| compound | space group | case | observed | theory | remark | result |
|---|---|---|---|---|---|---|
| MgZnSe2 | R-3m | -1.2% biaxial strain in the (10-10) plane | - | mBJ | - | theoretical direct gap Eg,dir 1.772 eV |
| ottemannite Sn2S3 | - | -1% (001) biaxial strain | - | r2SCAN | - | theoretical direct gap Eg,dir 0.960 eV |
| ZnLa2Ca | P4/mmm, #123 | +0.8% (100) biaxial strain | - | PET-OMat-S (machine-learned potential) | - | energy relative to the unstrained structure 0.570 meV/atom; average in-plane stress (tensile positive) 0.331 GPa |
| PtTa | P4/nmm, #129 | -1.5% (100) biaxial strain | unstrained PtTa (phase not stated): band gap 0 eV (a metal, no gap) | HSE06 | - | theoretical bandgap energy 0.00 eV |
| ordered Rb0.5K0.5Br | Fm-3m, #225 | - | - | PBEsol | - | V/N 32.2 A^3/atom |
| LiGaSe2 | P3m1 | - | - | PET-OMat-S (machine-learned potential) | - | polycrystalline shear modulus in the Voigt-Reuss-Hill approximation 13.73 GPa; isotropic Young's modulus in the Voigt–Reuss–Hill (VRH) scheme 35.65 GPa; elastic modulus C11 62.20 GPa; elastic modulus C12 32.35 GPa; elastic modulus C13 3.84 GPa; elastic modulus C33 64.19 GPa |
| Mo3TiCN3 | Pm-3m, #221 | - | - | HSE06 | - | theoretical bandgap energy 0.00 eV |
| Cu3Au-type Ir3Ti | - | -2% (111) biaxial strain | - | MACE-MPA-0 (machine-learned potential) | - | lowest zone-center optical phonon frequency (negative if imaginary) 126.3 cm⁻¹ |
| Cu3Pd | R-3m, #166 | - | Cu3Pd (Fm-3m): band gap 0 eV (a metal, no gap) | HSE06 | - | theoretical bandgap energy 0.00 eV |
| AlNbMn | P63/mmc, #194 | - | - | HSEsol | - | theoretical bandgap energy 0.00 eV |
| AlAsTe2 | R3m | on the lattice of TlAsTe2 | - | LAK | - | mean density of states in a window of roughly ±0.2 eV centred on EF 0.166 states/eV per atom; average vF 4.884 10⁵ m/s |
| Cd3MgSeTe3 | R3m, #160 | - | - | PET-OMat-S (machine-learned potential) | - | formation energy per atom -0.62 eV/atom |
| VTaN | P-3m1, #164 | - | - | PBEsol | - | lowest zone-center optical phonon frequency (negative if imaginary) 74.72 cm⁻¹; 300 K lattice-scattering resistivity in the basal plane 21.33 μΩ·cm; phonon contribution to the c-axis resistivity at 300 K 20.74 μΩ·cm; electron-phonon mass enhancement parameter λ 0.464; electronic mean free path ℓ at 300 K 5.166 nm |
| LuCoIrGe2 | I-4m2 | - | - | HSE06 | - | mean density of states in a window of roughly ±0.2 eV centred on EF 0.223 states/eV per atom |
| Na2K4AsP | P-6m2, #187 | - | - | r²SCAN+rVV10 | - | formation energy per atom -0.46 eV/atom |
| AuCrSc2C | P4/mmm, #123 | pressurized to 4 GPa | - | PBEsol | - | V/N 14.9 A^3/atom |
| AlLaLi2O4 | I-42m, #121 | - | - | PET-OMAD-S (machine-learned potential) | - | V/N 11.5 A^3/atom |
| AlGa3PAs3 | Pmm2, #25 | +0.75% [010] uniaxial strain | - | GFN1-xTB (tight binding) | - | energy relative to the unstrained structure 0.235 meV/atom; uniaxial stress (tension positive) 0.410 GPa |
| TiGeSi2O8 | Immm | +1.6% biaxial strain in the (001) plane | - | r2SCAN | - | low-frequency dielectric constant 22.6 |
| Ge2SnS2Se | Cm, #8 | - | - | r2SCAN | doubtful: it relaxed to a cell whose proportions differ from the given one's by over 8% | theoretical bandgap energy 0.22 eV |
| BaSn2F6 | Immm | - | - | HSE06+BSE | - | electron–hole binding energy of the lowest direct excitonic state 0.888 eV; energy of the lowest optically active exciton 4.199 eV; BSE refractive index at 589 nm 2.011 |
| L12 AgPt3 | Pm-3m, #221 | biaxially strained by +2.4% in the (001) plane, cell otherwise fixed | - | WC | - | mean density of states in a window of roughly ±0.2 eV centred on EF 1.003 states/eV per atom; average vF 3.946 10⁵ m/s |
| AgKF2 | P63/mmc, #194 | - | - | evGW0@r²SCAN | - | theoretical bandgap energy 4.94 eV |
| Bi2NiLa | P4/nmm, #129 | keeping the LaPdBi2 lattice | - | r2SCAN | - | mean nearest-neighbour distance 2.993 Å; average distance from the Ni site to its 4 nearest neighbors 2.678 Å |
| Al2GaIn5O12 | P1, #1 | biaxially strained by +3% in the (100) plane, cell otherwise fixed | - | r²SCAN+SOC | - | theoretical direct gap Eg,dir 2.244 eV |
| 2H-AlAgO2 | - | +1.5% (11-20) biaxial strain | unstrained AlAgO2 (Pna21): band gap 2.95 eV (powder) | HSE06 | - | theoretical bandgap energy 2.69 eV |
| MoPt8 | I4/mmm | - | - | PBEsol | - | lowest zone-center optical phonon frequency (negative if imaginary) 86.39 cm⁻¹ |
| TaCu3Se3Te | R3m, #160 | - | - | OFR2 | - | V/N 22.9 A^3/atom |
| AgLi2PS4 | I-42m | - | - | HSE06 | - | theoretical direct gap Eg,dir 3.799 eV |
| ZrMg2N2 | P-3m1, #164 | -2% [0001] uniaxial strain | - | PET-OMat-S (machine-learned potential) | without LO-TO splitting | maximum zone-center phonon frequency (no LO-TO splitting) 472 cm⁻¹ |
| C49 TiSi2 | - | biaxially strained by +2% in the (100) plane, cell otherwise fixed | unstrained TiSi2 (C49, Cmcm): band gap 0 eV (metallic, no gap) | OFR2 | - | theoretical bandgap energy 0.00 eV |
| SnCd2SiAs4 | I-42m, #121 | +2.4% [100] uniaxial strain | - | PBEsol | without LO-TO splitting | maximum zone-center phonon frequency (no LO-TO splitting) 379 cm⁻¹ |